When LaIrIn3 [I4mm] is calculated with vdW-DF-C09, the near-Fermi-level density of states (DOS, window half-width ≈ 0.2 eV) is 0.560 states/eV per atom.
When SrCaSc4O8 [F-43m] (biaxially strained by +1.5% in the (110) plane) is calculated with rigid-ion Morse (force field), the atomic volume is 14.2 Å³ per atom.
We ran HSE06 on CaCdPH [R-3m] and found that its computed direct gap Eg,dir is 2.458 eV.
When AlLaZnIn2 [I-4m2] is calculated with r2SCAN, the computed energy gap is 0.00 eV.
We ran HSE06 on Zr2RuSi2 [P4/mbm] and found that its computed energy gap is 0.00 eV.
When Zn4Si3GeN8 [P1] (external pressure of 3 GPa) is calculated with PBEsol (remark: without LO-TO splitting), the ω_max(Γ) is 909 1/cm.
When ordered Cd0.25Zn0.75Se [R3m] (external pressure of 3 GPa) is calculated with PBEsol, the lowest optical phonon frequency at Γ (imaginary shown as negative) is 28.75 1/cm.
We ran LDA on KGaO2 [P63/mmc] and found that its atomic volume is 11.5 Å³ per atom. Measurements on KGaO2 (Pbca) find a volume of 15.07 Å³/atom (diffraction).